PtSe2Te2W (P2/m)
functional: LDA (VWN)
calculated band gap: 0.00 eV

BaCuNiAs2 (I-4m2)
functional: MACE-MPA-0 (machine-learned potential)
volume: 20.9 Å³/atom

ordered Mg0.25Cd0.75S (Pm)
functional: vdW-DF-C09
calculated band gap: 1.60 eV

GaN4ScY2 (R-3m), uniaxial strain ε = -1.5% along [1-100]
functional: PBEsol
hole mass (harmonic mean over directions): 0.573 m_e
energy relative to the unstrained cell: 1.914 meV/atom
uniaxial stress, positive in tension: -3.253 GPa

Li2NbO6Ta (R3)
functional: LAK
calculated band gap: 4.12 eV

Al7Ge2Si7 (P3m1)
functional: r2SCAN
density of states within about 0.4 eV of the Fermi level: 0.294 states/eV per atom

Co3GeSi2 (Cmmm), -1% biaxial strain parallel to (010)
functional: PBEsol
net moment: 0.23 μB/atom

Ir2NbO8Ru (Cmmm)
functional: LDA
volume: 10.8 Å³/atom

PbMg2Se3 (P-3m1)
functional: PBE
mean electron mass: 0.27 m_e

ordered PtGe0.4Si0.6 (P4/mmm)
functional: PBE
remark: doubtful: it includes the strain energy of another functional's geometry
energy of formation: -0.21 eV/atom

GeLuNbO8Si (I-4m2)
functional: r2SCAN
mean electron mass: 2.58 m_e

ZnCd2F2Br4 (I4/mmm)
functional: r2SCAN
lattice constant a: 7.943 Å
lattice constant c: 8.519 Å
density: 4.003 g/cm³
mean distance to the nearest neighbour: 2.335 Å

ordered GeS0.5Se0.5, freestanding sheet
functional: PBEsol
remark: without LO-TO splitting
top optical phonon: 309 cm-1

TaRu (P4/mmm)
functional: WC
volume: 15.6 Å³/atom
measured: volume 15.79 Å³/atom (diffraction)

Fe2SeTe (Pmmn), -0.8% uniaxial strain along [001]
functional: PBEsol
lattice constant a: 3.887 Å
lattice constant b: 4.940 Å
lattice constant c: 6.619 Å
density: 8.317 g/cm³
mean distance to the nearest neighbour: 2.474 Å
shortest distance from Se to its first shell of neighbours: 2.433 Å

ordered Al0.75In0.25 (I4/mmm), +1% biaxial strain parallel to (001)
functional: LDA
remark: doubtful: the k-mesh, or the interpolation on it, may be too coarse; without LO-TO splitting
top optical phonon: 252 cm-1

GaIn5N6 (P3m1), +1.5% biaxial strain parallel to (11-20)
functional: GFN1-xTB (tight binding)
volume: 16.8 Å³/atom

cubic Laves phase Fe2Y
functional: PBE
net moment: 1.05 μB/atom
measured: saturation moment per atom 0.967 μB (0 K)

Fe3Ni3Pt2 (Pmmm), under +4.5% shear between [100] and [010]
functional: PBE
calculated band gap: 0.00 eV

CdK2Se4Si (I-4), uniaxial strain ε = +1.5% along [110]
functional: PET-OMAD-S (machine-learned potential)
remark: without LO-TO splitting
top optical phonon: 408 cm-1

GePbSSe (Pmn21)
functional: HSE06@PBE
calculated band gap: 0.85 eV

zinc-blende mercury selenide
functional: PBE+D3
volume: 29.7 Å³/atom
measured: volume 27.98 Å³/atom (diffraction)

MoSeTe, freestanding sheet
functional: HSEsol
remark: doubtful: the step to a band edge, which was taken from another method's bands, may not hold here
calculated band gap: 0.29 eV

CuPt-ordered Ga2PAs (R3m), +1% biaxial strain in the (0001) plane
functional: PBEsol
energy relative to the unstrained cell: 2.141 meV/atom
mean in-plane stress, positive in tension: 1.711 GPa

CdGa4MgO8 (F-43m)
functional: PBEsol
remark: doubtful
hole mass (harmonic mean over directions): 3.443 m_e

Mg2Cd4Se3Te3 (P3m1)
functional: PBEsol
volume: 30.4 Å³/atom

Ba2O6TiZr (P4mm)
functional: PBEsol
calculated smallest direct gap: 1.986 eV

CuPt-ordered In0.5Ga0.5Sb (R3m), +1% biaxial strain parallel to (0001)
functional: LDA
lowest optical phonon at the zone centre (negative if imaginary): 35.56 cm⁻¹

PbSn9 (C2), at 4 GPa
functional: PBEsol
remark: doubtful: the k-mesh, or the interpolation on it, may be too coarse
lattice constant a: 10.20 Å
lattice constant b: 8.217 Å
lattice constant c: 6.133 Å

AgGaS2 (P-4m2)
functional: LAK
remark: doubtful: it includes the strain energy of another functional's geometry
energy relative to the Pmn21 structure: -83.06 meV/atom

ordered Sn0.5Si0.5 (P21)
functional: PBEsol
mean distance from the Sn site to its 4 nearest neighbours: 2.723 Å

monoclinic sodium hydroxide, uniaxial strain ε = -1% along [100]
functional: HSE06@PBE
calculated smallest direct gap: 4.610 eV